DFT results

hexagonal HfAl2 in No. 191 by LDA => average volume per atom 16.8 Å3/atom
SrScSn in P4/nmm by GAM (remark: doubtful: it relaxed to a cell whose proportions differ from the given one's by over 8%) => average volume per atom 32.8 Å3/atom
rhombohedral AgNO3 in No. 161 by SevenNet-l3i5 (machine-learned potential) => average volume per atom 13.6 Å3/atom; vs experiment: AgNO3 (Pbca): volume = 12.97 Å³/atom (diffraction)
trigonal In2Ga5AlAs8 in No. 156 by PET-MAD-S 1.6 (machine-learned potential) => average volume per atom 24.2 Å3/atom
cubic TiIrRhCd in No. 216 by vdW-DF3-opt2 => average volume per atom 15.4 Å3/atom
fluorite CeO2 by revTPSS => average volume per atom 13.4 Å3/atom; vs experiment: volume = 13.19 Å³/atom (295 K, diffraction)
monoclinic Sc2InAl3Sb6 in No. 6 by PET-OMat-S (machine-learned potential) => average volume per atom 25.9 Å3/atom
rhombohedral Sn5SSe2Te2 in No. 160 by HISS => average volume per atom 29.3 Å3/atom
tetragonal YOBr in No. 129 by PBEsol => average volume per atom 20.3 Å3/atom
Sn3Si2 in Imm2 by r2SCAN => average volume per atom 28.6 Å3/atom
Ta2Mo3 in I4/mmm by r2SCAN+D3(BJ)+SOC => average volume per atom 16.2 Å3/atom
orthorhombic Sn2Ge3Si3 in No. 35 by PET-MAD-S 1.6 (machine-learned potential) => average volume per atom 24.6 Å3/atom
CdMg4SSe4 in I-4m2 by HISS => average volume per atom 25.8 Å3/atom
orthorhombic ZnSiP2 in No. 33 by PET-MAD-S 1.6 (machine-learned potential) => average volume per atom 19.0 Å3/atom
PtPbS in Pca21 by PET-MAD-S 1.6 (machine-learned potential) => average volume per atom 20.7 Å3/atom
rhombohedral Pb3GeSi6 in No. 160 by HISS => average volume per atom 25.2 Å3/atom